Simulation summary

We ran MACE-MPA-0 (machine-learned potential) on SnSi6CGe6 (#160) and found that its lowest zone-center optical phonon frequency (negative if imaginary) is 30.57 cm⁻¹. We ran r²SCAN+D3(BJ) on C3H3BrN2O3 (#11) ((100)-plane biaxial strain: +0.5%) and found that its E_strain is 0.052 meV/atom and its average in-plane stress (σxx + σyy)/2 (tensile > 0) is 0.152 GPa. We ran DFT-PBEsol on BaPbAl4Se4Te4 (#21) (at the lattice parameters of BaCaAl4Se4Te4) and found that its calculated electronic band gap is 1.79 eV. We ran DFT-PBEsol on cadmium aluminate (#11) ((001)-plane biaxial strain: +2%) and found that its volume per atom is 10.7 Å3/atom. When intermetallic Au2SnBi (#59) is calculated with DFT-r2SCAN, the lattice parameter a is 4.465 Å, the unit-cell parameter b is 5.594 Å, the lattice parameter c is 7.797 Å, the crystal density is 12.31 g/cm3 and the mean nearest-neighbour (NN) spacing is 2.863 Å. When iron osmium boride (Fe2OsB3) (#155) is calculated with DFT-PBEsol, the bulk modulus K is 327 GPa. When C14H10 (P21) (at 1 GPa) is calculated with r²SCAN+rVV10, the directional harmonic mean hole mass ⟨1/mh*⟩⁻¹ is 1.892 m0. We ran HSE06+D3 on CH4N2O (#62) (P = 6 GPa) and found that its lattice parameter a is 6.499 Å, its lattice parameter c is 4.561 Å, its crystal density is 1.895 g/cm3, its mean nearest-neighbour (NN) spacing is 1.074 Å, its smallest first-neighbour distance of carbon is 1.262 Å and its longest C–X distance (X = first-shell neighbor) is 1.335 Å. We ran r²SCAN+D3(BJ) on InGa7Te2Se6 (#156) ((0001)-plane biaxial strain: +1.6%) and found that its E_strain is 4.159 meV/atom and its average in-plane stress (σxx + σyy)/2 (tensile > 0) is 1.642 GPa. We ran DFT-r2SCAN on hafnium zirconium gallium antimonide (HfZr5GaSb2) (#38) and found that its DOS within ~0.2 eV of EF is 0.333 states/eV per atom. We ran PET-OMAD-S (machine-learned potential) on indium telluride (InTe2) (#205) (remark: doubtful: it includes the strain energy of another functional's geometry) and found that its formation energy from the elements is -0.06 eV atom⁻¹. When Cd4Sb2Te (#139) is calculated with PET-OMAD-S (machine-learned potential), the volume per atom is 31.8 Å3/atom. When CS14 (#166) ((0001)-plane biaxial strain: +1.5%) is calculated with BEEF-vdW, the calculated minimum direct band gap is 2.742 eV. When iridium tin telluride (IrSnTe4) (#12) (P2/m ordered phase, 0% dissimilar pairs) is calculated with HISS (remark: doubtful: it includes the strain energy of another functional's geometry), the ΔE relative to the C2/m configuration is 47.81 meV/atom. Measurements on unstrained Al4CO4 (orthorhombic) find a refractive index of 1.985 (at 589 nm, least principal value). We ran v2-sregTM on aluminum tetraoxycarbide (#36) (-1% strain applied along the [100] axis) and found that its strong-absorption edge at α = 10 × 10⁴ cm⁻¹ is 5.219 eV, its R(589 nm) is 9.255 %, its index of refraction n for 589 nm light is 1.875, its extinction coefficient at 589 nm is 0.000, its index of refraction n for 193 nm light is 2.457 and its extinction coefficient at 193 nm is 0.764. When intermetallic MgAu5Zn2 (#139) is calculated with DFT-PBEsol, the bulk modulus K is 140 GPa. Experimentally, USiS (P4/nmm) has a volume of 19.59 Å³/atom (diffraction). We ran HSEsol on USiS (#129) and found that its volume per atom is 19.4 Å3/atom. When intermetallic CrPt5 (#123) is calculated with vdW-DF2, the volume per atom is 16.5 Å3/atom. When intermetallic Zn8AlGa (#12) ((001)-plane biaxial strain: -1.5%) is calculated with DFT-r2SCAN, the longest Zn–X distance (X = first-shell neighbor) is 2.811 Å and the strain along the (001) plane normal is 1.996 %. We ran HSE12 on intermetallic NiCu6 (#12) (+1.5% strain applied along the [010] axis) and found that its volume per atom is 11.8 Å3/atom. When C2H6Hg (#14) is calculated with GLLB-SC (remark: doubtful), the directional harmonic mean hole mass ⟨1/mh*⟩⁻¹ is 2.890 m0. When intermetallic La2PdAl (#123) is calculated with DFT-PBEsol (remark: without LO-TO splitting), the maximum zone-center phonon frequency (no LO-TO splitting) is 259 cm⁻¹. When Cd2Hg2Te3S (P1) is calculated with DFT-r2SCAN, the formation energy from the elements is -0.39 eV atom⁻¹. Experiment gives TmMn2Ge2 (I4/mmm) an ordered moment of 6.63 μB (polycrystal, for Tm, 2 K, neutron powder diffraction). We ran rMS-RPBEl on thulium manganese germanide (TmMn2Ge2) (#139) and found that its DOS within ~0.2 eV of EF is 1.274 states/eV per atom, its DOS spin polarization near EF is -74.81 % and its maximum spin magnetic moment on a single atom is 2.364 μB.